Computed values

PBEsol gives Ta₁₀AgAu (C2/m) a density of states N(E) averaged over approximately E_F ± 0.4 eV of 0.940 states/eV per atom, a G_VRH of 63.98 GPa, a Young's modulus E in the Hill approximation of 174.0 GPa, a maximum zone-centre phonon frequency ω_max of the modelled cell of 184.4 cm⁻¹, a mixing energy relative to Ta₅Au and Ta₅Ag in the Cmmm structure of -1.759 meV per atom and a ν_VRH of 0.360.

HSE06 predicts that Ir₂PdGe₃ (P4/mmm) (remark: doubtful: it includes the strain energy of another functional's geometry) has a ΔE_f of -0.1 eV/atom.

PBEsol gives Ru₃CoNi₂ (Pmmm) a lowest zone-centre optic mode frequency (negative when imaginary) of 116.1 cm⁻¹.

HISS predicts that B-Ta2O5 (C2/c) (at 9 GPa) has a computed direct band gap of 5.846 eV. In the lab, Ta2O5 (Amm2) at ambient pressure shows a band gap of 4.0 eV (powder, diffuse reflectance).

HSE12s gives ZrTi2Se6 (R-3) (+3% biaxial strain in the (0001) plane) a computed band gap of 0.6 eV.

PET-OMat-S (machine-learned potential) gives rubidium hexachlorotitanate(IV) (P-3m1) a mean atomic volume of 30 A^3/atom. In the lab, Rb2TiCl6 (Fm-3m) shows a volume of 27.13 Å³/atom (diffraction).

r2SCAN gives Ga₄PAs₂N (Amm2) a mean atomic volume of 19 A^3/atom.

HSE06 predicts that C54 titanium digermanide (-1% uniaxial strain parallel to [001]) has a computed band gap of 0.0 eV. Measurements on unstrained TiGe2 (Fddd) find a band gap of 0 eV (metallic, no gap).

PBEsol gives ordered Ta₂.₅Nb₀.₅N₅ (Amm2) a bulk elastic modulus of 253 GPa.

rVV10 predicts that Mo₂WSe₆ (Cm) has a mean atomic volume of 21 A^3/atom.

PBEsol predicts that lead diselenide (I4/mcm) (+1.5% strain along [100], no Poisson relaxation) has a strain energy per atom of 1.370 meV per atom and a uniaxial stress (+ tensile, − compressive) of 1.099 GPa.

GW (G₀W₀@r²SCAN) predicts that Na₂SiSeO₆ (R3) (+2.25% isotropic strain within the (11-20) plane) has a computed direct band gap of 5.930 eV.

EV93 predicts that CdHgZn2S4 (I-42m) has a ⟨ε_∞⟩ of 5.927 and a long-wavelength refractive index n_∞ averaged over polarisation directions of 2.434.

PBEsol gives BiSbO4 (I41/a) a lowest zone-centre optic mode frequency (negative when imaginary) of 57.91 cm⁻¹, a ⟨ε_∞⟩ of 6.076, a long-wavelength refractive index n_∞ averaged over polarisation directions of 2.465 and an optical birefringence (extraordinary minus ordinary) of -0.030.

PBEsol gives CsVOBr₃Cl (P1) (remark: doubtful) a ⟨ε_∞⟩ of 4.152 and a long-wavelength refractive index n_∞ averaged over polarisation directions of 2.038.

PBEsol predicts that In₂GaBAs₄ (Pmm2) has a G_VRH of 36.60 GPa, a Young's modulus E in the Hill approximation of 93.47 GPa, a ν_VRH of 0.277, a H_V (empirical estimate) of 5.526 GPa, a polycrystalline longitudinal sound velocity of 4.611 km s⁻¹ and a transverse sound velocity v_t of the polycrystalline aggregate of 2.561 km s⁻¹.